DFT results

compound; symmetry; system; theory; remark; result; experiment
AgCuAl2; P4/mmm, No. 123; constrained to the NiCuAl2 lattice; LDA; -; "density of states N(E) averaged over approximately E_F ± 0.2 eV 0.304 states/eV per atom; ⟨v_F⟩ 7.179 10⁵ m/s"; -
NaLiBa2Sb2; P-62m, No. 189; -; PBE+D3(BJ); -; formation energy from the elements -0.98 eV atom⁻¹; -
Pd3Au5; I4/mmm, No. 139; -; PET-OMat-S (machine-learned potential); -; compression modulus 148 GPa; -
Li2PtGa; F-43m; -; LDA; -; volume 12.9 Å³/atom; volume 13.97 Å³/atom (diffraction)
ordered Mg0.5Zn0.5O; P-6m2, No. 187; -1% equibiaxial strain in (10-10); PBEsol; -; volume 11.1 Å³/atom; -
BaSrGe2S6; P-6m2, No. 187; -; LAK; doubtful: it includes the strain energy of another functional's geometry; formation energy from the elements -1.01 eV atom⁻¹; -
Pd4Ga3Si; R3, No. 146; -; PET-MAD-S 1.6 (machine-learned potential); -; frequency of the lowest Γ-point optical mode (negative values denote imaginary frequencies) 94.15 cm^-1; -
Cd4Pb2S3Se3; P3m1, No. 156; -; PBEsol; -; hole eff. mass (directional harmonic avg.) 0.798 m₀; -
ordered Sc0.25Al0.75N; Pm-3m, No. 221; [110] axis strained by +3%, remaining dimensions unchanged; PBEsol; -; static dielectric constant ε_0 42.8; Sc0.25Al0.75N (alloy, wurtzite, P63mc): static permittivity 22 (film, along c, 300 K, capacitance-voltage)
ThCr2Si2-type BaPd2As2; I4/mmm; started as I4/mmm; MS2; -; density of states N(E) averaged over approximately E_F ± 0.2 eV 0.422 states/eV per atom; -
BiSbCl3I3; P3, No. 143; -; HSE06@PBE; -; calculated direct gap E_g,dir 2.877 eV; -
SbNiS3; C2/m, No. 12; under 4.5 GPa; rVV10; -; volume 19.0 Å³/atom; -
CdHgSSe; P3m1, No. 156; -; PBEsol; doubtful; "second-order elastic constant C44 12.29 GPa; ν_H 0.377; aggregate compressional wave velocity V_P 3.392 km s⁻¹; transverse sound velocity v_t of the polycrystalline aggregate 1.506 km s⁻¹; θ_D from elastic constants 168.1 K"; -
ordered Ga0.125Al0.875N; Cm, No. 8; -; MACE-MPA-0 (machine-learned potential); -; formation energy from the elements -1.35 eV atom⁻¹; -
Pb2SnZrO6; Fm-3m, No. 225; -; MACE-MPA-0 (machine-learned potential); -; frequency of the lowest Γ-point optical mode (negative values denote imaginary frequencies) -166.4 cm^-1; -
ScV2N2I; P-6m2, No. 187; -; PET-MAD-S 1.6 (machine-learned potential); -; formation energy from the elements -0.86 eV atom⁻¹; -
SrHfZn6Ge3; P-6, No. 174; -; PET-MAD-S 1.6 (machine-learned potential); -; formation energy from the elements -0.27 eV atom⁻¹; -
1T-titanium ditelluride; -; -; PBE+D3(BJ); -; "length of lattice vector a 3.695 Å; unit cell dimension c 6.374 Å; mass per unit volume 6.677 g/cc; mean nearest-neighbour distance 2.748 Å"; a = 3.764 Å (CdI2 type, X-ray diffraction), density 6.26 g/cm³ (CdI2 type, X-ray diffraction)
LiAlW2O8; P2; -; PET-OMAD-S (machine-learned potential); -; frequency of the lowest Γ-point optical mode (negative values denote imaginary frequencies) 101.7 cm^-1; -
Co2WMoO8; P2; -2.4% uniaxial strain along [100]; PBE; -; volume 10.9 Å³/atom; -
CdHg4S5; R3m; -; Stillinger-Weber (force field); -; frequency of the lowest Γ-point optical mode (negative values denote imaginary frequencies) 33.77 cm^-1; -
MgWO4; I41/amd; -; MACE-MPA-0 (machine-learned potential); -; volume 13.4 Å³/atom; MgWO4 (P2/c): volume 11.00 Å³/atom (diffraction)
Mg2SnGeO6; R3; -; rigid-ion Morse (force field); -; "second-order elastic constant C44 57.75 GPa; ν_H 0.294; aggregate compressional wave velocity V_P 7.188 km s⁻¹; transverse sound velocity v_t of the polycrystalline aggregate 3.885 km s⁻¹; θ_D from elastic constants 586.5 K"; -
yttrium orthoaluminate perovskite; -; -2% uniaxial strain parallel to [001]; PBEsol; -; "longest Y–X distance (X = first-shell neighbor) 2.571 Å; average transverse strain 0.620 %"; -
thorium monosulfide; Fm-3m, No. 225; -; LDA (VWN); -; calculated electronic band gap 0.00 eV; band gap 0 eV (a metal, no gap)
silver niobate; R3c, No. 161; -; r2SCAN; -; calculated direct gap E_g,dir 2.436 eV; AgNbO3 (Pbcm): band gap 2.8 eV (polycrystal, UV-vis absorption)
Sr2PbZrO6; Fm-3m, No. 225; under 7.5 GPa; r2SCAN; -; volume 14.0 Å³/atom; -
Mg4ZnCdO6; Pm, No. 6; -; PBEsol; doubtful; hole eff. mass (directional harmonic avg.) 1.607 m₀; -
KBiF4; Cmmm, No. 65; -; SevenNet-l3i5 (machine-learned potential); -; formation energy from the elements -2.59 eV atom⁻¹; -
Zr2CN; P4/mmm; -; PBE; -; calculated electronic band gap 0.00 eV; -
wurtzite aluminum arsenide; P63mc, No. 186; +3% equibiaxial strain in (0001); LDA; -; frequency of the lowest Γ-point optical mode (negative values denote imaginary frequencies) 69.27 cm^-1; -
Ba2ZnBi2; Ibam, No. 72; +3% equibiaxial strain in (010); PW91; doubtful: the gap is so narrow that the bands may be crossed or inverted; calculated direct gap E_g,dir 0.267 eV; -